DFT results

LAK predicts that La3LuBiSb3 (Amm2) (remark: doubtful: it includes the strain energy of another functional's geometry) has a formation energy per atom of -1.2 eV per atom.
HSE06+BSE gives Sr2AlNbO6 (Fm-3m) (+1.5% biaxial strain in the (111) plane) a binding energy E_b of the lowest-energy direct exciton of 0.694 eV and a refractive index at λ = 589 nm from the Bethe–Salpeter equation of 2.189.
WC gives Hg₂PbBi₅ (Cm, no. 8) (+2.4% biaxial strain in (010), no Poisson relaxation) an electronic density of states near the Fermi level (within about 0.2 eV) of 0.485 states/eV per atom.
M08-SO gives BaFeSeO₆ (P312, no. 149) (in the BaFeTeO₆ lattice) a calculated bandgap of 5.1 eV.
r²SCAN gives Ti5In3 (Cmmm) a volume per atom of 19 Å3/atom.
GGA-PBEsol gives Mg₁₀SeSTe₈ (C222, no. 21) a hole effective mass (harmonic mean over directions) of 0.455 m0.
rev-vdW-DF2 predicts that HfTiSe₄ (C2/m, no. 12) has a formation energy per atom of -1.2 eV per atom.
GGA-PBEsol predicts that YRuIn₅ (P4/mmm, no. 123) has a volume per atom of 22 Å3/atom.
PBEsol+DMFT gives RuPt₂AgIr₄ (R3̄m, no. 166) a largest lasting magnetic moment of any d shell in the paramagnetic regime of 1.208 μB and a largest instantaneous d-electron local moment of 1.883 μB.
GGA-PBEsol predicts that Ge4SSe2Te (P4/mmm) has a G_Hill of 40.19 GPa, a Young's modulus (Voigt–Reuss–Hill average) of 99.62 GPa, a C11 of 120.3 GPa, a C12 of 61.85 GPa, a C13 of 6.25 GPa and a C33 of 184.0 GPa.
GAM gives Hf₅ZrMnCd₅ (Imm2, no. 44) an electronic density of states near the Fermi level (within about 0.4 eV) of 0.589 states/eV per atom.
AK13 predicts that FrKMnF₅ (Pmmm, no. 47) has a magnetization M of 0.0 Bohr magnetons per atom.
GGA-PBEsol gives RuRhCo (P3m1, no. 156) a ρ of 11.57 g cm⁻³, a mean nearest-neighbour (NN) spacing of 2.548 angstrom, a unit cell dimension a of 2.651 angstrom, a lattice parameter c of 12.40 angstrom and an average of the 12 shortest interatomic distances from the Rh site of 2.616 angstrom.
r²SCAN predicts that V4Pd4AgAu3 (C2) (+1% biaxial strain in the (001) plane) (remark: doubtful) has a total energy per atom referenced to zero strain of 1.008 meV/atom and a half-trace of the in-plane stress tensor (compression negative) of 0.939 GPa.
HSE06 gives Sc4ZrAg (P4/mmm) a formation energy per atom of -0.1 eV per atom.
WC predicts that FeBiTe (P21/c) (on the lattice of FeSbTe) (remark: doubtful: the gap is so narrow that the bands may be inverted) has an effective mass of electrons of 0.81 m0.
HSE06@PBE gives h-BN (P6₃/mmc, no. 194) (-4.5% biaxial strain in (0001), no Poisson relaxation) a calculated lowest direct band-gap energy E_dir of 5.289 eV. As measured, BN (hexagonal layered, P63/mmc) has a smallest direct gap of 6.36 eV (film, 300 K, photocurrent excitation spectroscopy).
r²SCAN gives Fe₄CoBi₄ (I4/m, no. 87) (in the Fe₄CoSb₄ lattice) a magnetization M of 1.3 Bohr magnetons per atom.
HSE06 predicts that GaAl4As4Sb (Imm2) (+0.75% biaxial strain in the (001) plane) has a largest As–ligand distance in the first coordination shell of 2.485 angstrom and a relative change in the (001) interplanar spacing of -1.014 %.
MACE-MPA-0+D3(BJ) (machine-learned potential) predicts that 4H-SnS₂ (P6₃mc, no. 186) (at 2 GPa) has a volume per atom of 21 Å3/atom.
BEEF-vdW gives Y₂C electride a volume per atom of 23 Å3/atom. Measurements on Y2C (R-3m) find a volume of 22.71 Å³/atom (diffraction).
HSE06 gives AgGaS₂ (P3m1, no. 156) (uniaxial [112̄0] strain of +1.5%) a calculated lowest direct band-gap energy E_dir of 1.937 eV, a hole effective mass (harmonic mean over directions) of 0.540 m0, a total energy per atom referenced to zero strain of 0.422 meV/atom and a uniaxial stress (+ tensile, − compressive) of 0.564 GPa. Experiment gives unstrained AgGaS2 (I-42d) a band gap of 2.7 eV (300 K, thermal gap).
r²SCAN gives PbSn₄Se₅ (C2/m, no. 12) ((001) biaxial strain, ε = -1.2%) a unit cell dimension a of 14.02 angstrom, a lattice parameter b of 4.227 angstrom, a lattice parameter c of 10.58 angstrom, a ρ of 6.559 g cm⁻³, a mean nearest-neighbour (NN) spacing of 2.991 angstrom and a smallest first-neighbour distance of lead of 3.051 angstrom.
SCAN0 predicts that In3GaAl2Sb6 (C222) has a calculated bandgap of 1.3 eV.
HSE06 predicts that MgSc₂O₄ (Cmce, no. 64) has a volume per atom of 12 Å3/atom.
MACE-MPA-0 (machine-learned potential) gives InGa4AsPSb3 (P1) an elastic Debye temperature θ_D of 244.1 K.
GGA-PBEsol gives MgHg₃Se₂Te₂ (Cmmm, no. 65) an electronic density of states near the Fermi level (within about 0.2 eV) of 0.414 states/eV per atom.
r²SCAN gives Li₃BiS₄ (I4/mmm, no. 139) an electronic density of states near the Fermi level (within about 0.2 eV) of 0.680 states/eV per atom.
optB88-vdW predicts that C₂H₆IP (Pbca, no. 61) (remark: doubtful) has an effective mass of electrons of 2.39 m0.
B3PW91 predicts that chalcopyrite ZnSnN₂ has a calculated lowest direct band-gap energy E_dir of 1.454 eV.
r²SCAN predicts that Ba₂YFe₃O₈ (P4/mmm, no. 123) has a volume per atom of 13 Å3/atom.
r²SCAN predicts that MgSn₂Bi₂ (Cmc2₁, no. 36) (remark: doubtful: it includes the strain energy of another functional's geometry) has a formation energy per atom of 0.0 eV per atom.